We ran HSEsol on Cs2BaSnI6 in P4/mmm and found that its magnetization M is 0.00 μB per atom.
When Sc3SiC in Pm-3m is calculated with PBE, the magnetization M is 0.00 μB per atom.
We ran rev-vdW-DF2 on TaSCl2 in C2/m and found that its magnetization M is 0.00 μB per atom.
When Sc3Pb in Pm-3m is calculated with PBE, the magnetization M is 0.55 μB per atom.
We ran r²SCAN on Na4BaO3 in I-4m2 and found that its magnetization M is 0.00 μB per atom.
We ran PBE on Li2MnF4 in I4/mmm and found that its magnetization M is 0.00 μB per atom.
We ran r²SCAN on LiCrGe2O6 in C2/c and found that its magnetization M is 0.00 μB per atom.
When Sr2LuGaO5 in Ima2 is calculated with r²SCAN, the magnetization M is 0.00 μB per atom.
We ran r²SCAN on Mo2Be3Si in P63/mmc and found that its magnetization M is 0.00 μB per atom.
When RbCrF5 in P4/m is calculated with r2SCAN+U, the magnetization M is 0.00 μB per atom.
When YRe3B2 in P6/mmm is calculated with r²SCAN, the magnetization M is 0.00 μB per atom.
When vacancy-ordered double perovskite cesium tellurium iodide is calculated with r²SCAN, the magnetization M is 0.00 μB per atom.
We ran PBE0 on Mg3(BO3)2 in Pnnm and found that its magnetization M is 0.00 μB per atom.
When BaNiF6 in R-3m is calculated with r²SCAN, the magnetization M is 0.00 μB per atom.
We ran r²SCAN on Eu2YAgSe4 in Cmmm (remark: the magnetic order is undecided) and found that its magnetization M is 1.75 μB per atom.
We ran r²SCAN on WB6 in Pm-3m and found that its magnetization M is 0.50 μB per atom.
We ran PBE0 on simmonsite (Na2LiAlF6) and found that its magnetization M is 0.00 μB per atom.
We ran r²SCAN on CsMnVO4 in F-43m and found that its magnetization M is 0.00 μB per atom.
We ran r²SCAN on Li2FeTe2 in Ibam and found that its magnetization M is 0.00 μB per atom.
We ran PBE on CsNbI3 in P63/mmc and found that its magnetization M is 0.40 μB per atom.
We ran r²SCAN on Y2Fe3Rh in R-3m and found that its magnetization M is 1.13 μB per atom.
We ran r2SCAN+rVV10 on rhombohedral vanadium triiodide in R-3 and found that its magnetization M is 0.00 μB per atom. Experimentally, it has a saturation moment per atom of 0.3 μB (magnetization).
We ran r2SCAN+rVV10 on RbLu2TaO6 in P21 and found that its magnetization M is 0.00 μB per atom.
When KMn3AsSe2 in Immm is calculated with r2SCAN+rVV10, the magnetization M is 0.00 μB per atom.